Calculated properties

ReO3-type tungsten trioxide, under biaxial strain of +1% in the (001) plane by DFT (PBE) -> volume per atom 14 A^3/atom [experimental value: unstrained WO3 (P21/c): volume 13.24 Å³/atom (diffraction)]
In2AlP2As in P3m1, no. 156 by PBE+D3 -> volume per atom 25 A^3/atom
gallium selenide in I4/mcm, no. 140, [110] axis strained uniaxially by -2.4% by r2SCAN meta-GGA -> volume per atom 23 A^3/atom [experimental value: unstrained GaSe (P63/mmc): volume 24.24 Å³/atom (diffraction)]
HfTiCSi in R3m, no. 160, under biaxial strain of +1.5% in the (0001) plane by DFT (PBE) -> volume per atom 15 A^3/atom
KTlCl2 in P-3m1, no. 164 by PET-MAD-S 1.6 (machine-learned potential) -> volume per atom 32 A^3/atom
NaCl-type tin antimonide by optB86b-vdW -> volume per atom 29 A^3/atom [experimental value: volume 28.79 Å³/atom (diffraction)]
CaTiO3 in R3m by BLYP -> volume per atom 12 A^3/atom [experimental value: CaTiO3 (Pnma): volume 11.17 Å³/atom (diffraction)]
niobium iron antimonide half-Heusler by WC -> volume per atom 17 A^3/atom
ScGa3O6 in Cm, no. 8 by PET-OMat-S (machine-learned potential) -> volume per atom 11 A^3/atom
Cu2ZnGeSe4 in I-4, -2% uniaxial strain along [110] by PET-MAD-S 1.6 (machine-learned potential) -> volume per atom 22 A^3/atom [experimental value: unstrained Cu2ZnGeSe4 (I-42m): volume 21.73 Å³/atom (diffraction)]
CsKBr2 in P-3m1, +0.75% biaxial strain in the (0001) plane by r2SCAN meta-GGA -> volume per atom 42 A^3/atom
K2Ca2AsSb in P4mm, no. 99 by MACE-MPA-0 (machine-learned potential) -> volume per atom 36 A^3/atom
HfTi4N5 in Immm, no. 71 by GFN1-xTB (tight binding) -> volume per atom 9 A^3/atom
Ba2SnTiO6 in Amm2, no. 38, under biaxial strain of -0.5% in the (001) plane by PET-MAD-S 1.6 (machine-learned potential) -> volume per atom 14 A^3/atom
silica in Fd-3m, no. 227, [001] axis strained uniaxially by -1.2% by DFT (PBE) -> volume per atom 17 A^3/atom [experimental value: unstrained SiO2 (Fd-3m): volume 15.04 Å³/atom (diffraction)]
TeSe11 in C2, no. 5, under biaxial strain of +1.2% in the (001) plane by PBE+D3(BJ) -> volume per atom 25 A^3/atom
MgTiO3 in P4mm by DFT (PBE) -> volume per atom 13 A^3/atom [experimental value: MgTiO3 (R-3): volume 10.26 Å³/atom (diffraction)]
β-Ti3Au, under biaxial strain of +1% in the (001) plane by EAM (force field) -> volume per atom 19 A^3/atom [experimental value: unstrained Ti3Au (Pm-3n): volume 16.54 Å³/atom (diffraction)]
V2CN in P-3m1, no. 164, [0001] axis strained uniaxially by -1% by CHGNet 0.3.0 (machine-learned potential) -> volume per atom 9 A^3/atom
AgAl in P-6m2, no. 187, [0001] axis strained uniaxially by +1.6% by SevenNet-0 (machine-learned potential) -> volume per atom 17 A^3/atom [experimental value: unstrained AgAl (R-3m): volume 17.18 Å³/atom (diffraction)]
TiMoAlC in P-3m1, no. 164, external pressure of 4 GPa by r2SCAN meta-GGA -> volume per atom 13 A^3/atom
MoTi3V2N6 in Pmm2, no. 25 by GFN1-xTB (tight binding) (remark: doubtful: it relaxed to a cell whose proportions differ from the given one's by over 8%) -> volume per atom 8 A^3/atom
ScAgOSe in I41md, no. 109 by MACE-MPA-0+D3(BJ) (machine-learned potential) -> volume per atom 17 A^3/atom
Cd2GeSiO6 in R3, no. 146 by MACE-MPA-0 (machine-learned potential) -> volume per atom 11 A^3/atom